formula	symmetry	system	method	remark	result	measured
GaN (gallium mononitride)	-	-	PBE	-	shear modulus (Hill average) 104.4 GPa; Young's modulus (Hill average) 260.1 GPa; elastic constant C11 323.0 GPa; elastic constant C12 111.1 GPa; elastic constant C13 77.75 GPa	shear modulus 118 GPa, Young's modulus 295 GPa (nanoindentation), C11 390 GPa (wurtzite), C12 145 GPa (wurtzite), C13 106 GPa (single crystal, 300 K)
trigonal Pb₃Ge₂Si	No. 156	-	MACE-MPA-0 (machine-learned potential)	-	shear modulus (Hill average) 13.73 GPa; Young's modulus (Hill average) 36.75 GPa; elastic constant C11 59.19 GPa; elastic constant C12 29.22 GPa; elastic constant C13 25.37 GPa; elastic constant C33 61.68 GPa	-
face-centered cubic molybdenum	-	-	EAM (force field)	doubtful: the cell is unstable against strain in DFT	shear modulus (Hill average) 53.41 GPa; Young's modulus (Hill average) 141.5 GPa; elastic constant C11 174.9 GPa; elastic constant C12 113.9 GPa; elastic constant C44 77.71 GPa; Poisson's ratio (Hill average) 0.324	Mo (Im-3m): Poisson's ratio 0.307; Mo (bcc, Im-3m): shear modulus 120 GPa, Young's modulus 324 GPa
rhombohedral Al₄InSc₃N₈	No. 166	-	PET-MAD-S 1.6+D3(BJ) (machine-learned potential)	-	shear modulus (Hill average) 172.1 GPa; Young's modulus (Hill average) 413.0 GPa; elastic constant C11 470.3 GPa; elastic constant C12 118.2 GPa; elastic constant C13 87.09 GPa; elastic constant C33 538.4 GPa	-
monoclinic Sn₂Si₃O₁₀	No. 5	-	rigid-ion Morse (force field)	-	shear modulus (Hill average) 16.69 GPa; Young's modulus (Hill average) 45.10 GPa; Poisson's ratio (Hill average) 0.351; longitudinal speed of sound in a polycrystal 6.132 km/s; transverse speed of sound in a polycrystal 2.938 km/s; elastic Debye temperature 325.5 K	-
tetragonal Pt₂NI	No. 115	-	MACE-MPA-0 (machine-learned potential)	-	shear modulus (Hill average) 17.78 GPa; Young's modulus (Hill average) 49.23 GPa; elastic constant C11 102.3 GPa; elastic constant C12 30.73 GPa; elastic constant C13 68.84 GPa; elastic constant C33 138.6 GPa	-
hexagonal Sn₂KAsBr₂	No. 187	-	PBEsol	doubtful	shear modulus (Hill average) 13.35 GPa; Young's modulus (Hill average) 35.20 GPa; elastic constant C11 42.52 GPa; elastic constant C12 25.28 GPa; elastic constant C13 24.02 GPa; elastic constant C33 62.67 GPa	-
cubic ZrO2	Fm-3m	-	rigid-ion Morse (force field)	-	shear modulus (Hill average) 161.8 GPa; Young's modulus (Hill average) 412.1 GPa; elastic constant C11 673.0 GPa; elastic constant C12 118.1 GPa; elastic constant C44 111.0 GPa	Young's modulus 200 GPa (cubic, ceramic, 293 K), C11 410 GPa (cubic, single crystal, Y2O3-stabilised, 4-20 wt% Y2O3), C12 110 GPa (cubic, single crystal, Y2O3-stabilised, 4-20 wt% Y2O3), C44 60 GPa (cubic, single crystal, Y2O3-stabilised, 4-20 wt% Y2O3); ZrO2 (monoclinic, P21/c): shear modulus 96.5 GPa
Cu (copper)	-	-	GFN1-xTB (tight binding)	-	shear modulus (Hill average) 17.83 GPa; Young's modulus (Hill average) 49.42 GPa; elastic constant C11 86.68 GPa; elastic constant C12 64.81 GPa; elastic constant C44 24.75 GPa	shear modulus 48 GPa (bulk), Young's modulus 125 GPa (annealed), C11 166.1 GPa (fcc, single crystal, 298 K, adiabatic), C12 121.4 GPa (single crystal, 300 K), C44 75.6 GPa (cubic, single crystal)
rhombohedral GeSc₂Te₄	No. 166	-	rVV10	-	shear modulus (Hill average) 19.36 GPa; Young's modulus (Hill average) 48.81 GPa; elastic constant C11 71.87 GPa; elastic constant C12 19.90 GPa; elastic constant C13 18.63 GPa	-
trigonal AlSc₂N₃	No. 164	-	SevenNet-l3i5 (machine-learned potential)	-	shear modulus (Hill average) 104.3 GPa; Young's modulus (Hill average) 267.5 GPa; elastic constant C11 369.9 GPa; elastic constant C12 144.2 GPa; elastic constant C13 92.88 GPa; elastic constant C33 436.8 GPa	-
tetragonal NiFeCa₂O₆	No. 123	-	PET-OMat-S (machine-learned potential)	-	shear modulus (Hill average) 62.05 GPa; Young's modulus (Hill average) 158.8 GPa; elastic constant C11 229.4 GPa; elastic constant C12 67.00 GPa; elastic constant C13 67.90 GPa; elastic constant C33 218.7 GPa	-
4H-elemental silicon	-	-	PET-OMat-S (machine-learned potential)	-	shear modulus (Hill average) 63.97 GPa; Young's modulus (Hill average) 155.2 GPa; elastic constant C11 179.7 GPa; elastic constant C12 53.57 GPa; elastic constant C13 36.64 GPa; elastic constant C33 197.0 GPa	Si (Fd-3m): shear modulus 66.2 GPa; Si (phase not stated): Young's modulus 160 GPa (polycrystal, microscale structure)
GeO2	C2/m	on the lattice of TiO2	PBE	-	shear modulus (Hill average) 36.46 GPa; Young's modulus (Hill average) 90.13 GPa	unstrained GeO2 (amorphous, vitreous): shear modulus 18.1 GPa (298 K), Young's modulus 45 GPa (77 K)
rhombohedral Al₄P₃As	No. 160	-	PET-OMAD-S (machine-learned potential)	-	shear modulus (Hill average) 40.74 GPa; Young's modulus (Hill average) 104.3 GPa; elastic constant C11 141.4 GPa; elastic constant C12 52.27 GPa; elastic constant C13 43.19 GPa; elastic constant C33 150.6 GPa	-
hexagonal cadmium(II) telluride	-	-	revPBE	-	shear modulus (Hill average) 13.09 GPa; Young's modulus (Hill average) 34.54 GPa; elastic constant C11 50.42 GPa; elastic constant C12 25.11 GPa; elastic constant C13 19.30 GPa	CdTe (F-43m): shear modulus 14.2 GPa, Young's modulus 38.4 GPa
orthorhombic Co₅Pt₄Fe₂Mn	No. 47	-	SevenNet-l3i5 (machine-learned potential)	-	shear modulus (Hill average) 90.65 GPa; Young's modulus (Hill average) 238.1 GPa; Poisson's ratio (Hill average) 0.313; longitudinal speed of sound in a polycrystal 4.958 km/s; transverse speed of sound in a polycrystal 2.586 km/s; elastic Debye temperature 369.4 K	-
zinc blende aluminum monophosphide	No. 216	-	GFN1-xTB (tight binding)	-	shear modulus (Hill average) 37.87 GPa; Young's modulus (Hill average) 96.23 GPa; elastic constant C11 103.2 GPa; elastic constant C12 53.20 GPa; elastic constant C44 50.04 GPa; Poisson's ratio (Hill average) 0.270	-
Zn3SeTe2	C222	-	Stillinger-Weber (force field)	doubtful: it relaxed to a cell whose proportions differ from the given one's by over 8%	shear modulus (Hill average) 19.17 GPa; Young's modulus (Hill average) 53.47 GPa; Poisson's ratio (Hill average) 0.395; longitudinal speed of sound in a polycrystal 4.324 km/s; transverse speed of sound in a polycrystal 1.801 km/s; elastic Debye temperature 207.9 K	-
In2GaAl3Sb6	Cm	-	MACE-MPA-0 (machine-learned potential)	-	shear modulus (Hill average) 22.05 GPa; Young's modulus (Hill average) 57.17 GPa	-
rhombohedral InGa₃Sb₄	No. 160	-	MACE-MPA-0 (machine-learned potential)	-	shear modulus (Hill average) 22.83 GPa; Young's modulus (Hill average) 58.82 GPa; elastic constant C11 82.51 GPa; elastic constant C12 30.15 GPa; elastic constant C13 25.20 GPa; elastic constant C33 90.75 GPa	-
alpha-quartz SiO2	P3221	-	r2SCAN	-	shear modulus (Hill average) 43.80 GPa; Young's modulus (Hill average) 94.72 GPa; elastic constant C11 85.31 GPa; elastic constant C12 8.75 GPa; elastic constant C13 11.81 GPa	shear modulus 45 GPa (quartz, isotropic polycrystalline average), Young's modulus 76 GPa (quartz, single crystal, whisker, along whisker axis), C11 86.6 GPa (quartz, single crystal), C12 6.99 GPa (quartz, single crystal, constant electric field), C13 11.91 GPa (quartz, trigonal, single crystal, 298 K)
CdSc2O4	Fd-3m	-	SevenNet-0+D3(BJ) (machine-learned potential)	-	shear modulus (Hill average) 50.08 GPa; Young's modulus (Hill average) 134.3 GPa; elastic constant C11 186.3 GPa; elastic constant C12 117.3 GPa; elastic constant C44 64.30 GPa; Poisson's ratio (Hill average) 0.341	-
monoclinic AlGa₅Sb₆	No. 8	-	PET-OMat-S (machine-learned potential)	-	shear modulus (Hill average) 27.61 GPa; Young's modulus (Hill average) 68.55 GPa; Poisson's ratio (Hill average) 0.241; Vickers hardness (empirical estimate) 4.170 GPa; longitudinal speed of sound in a polycrystal 3.989 km/s; transverse speed of sound in a polycrystal 2.329 km/s	-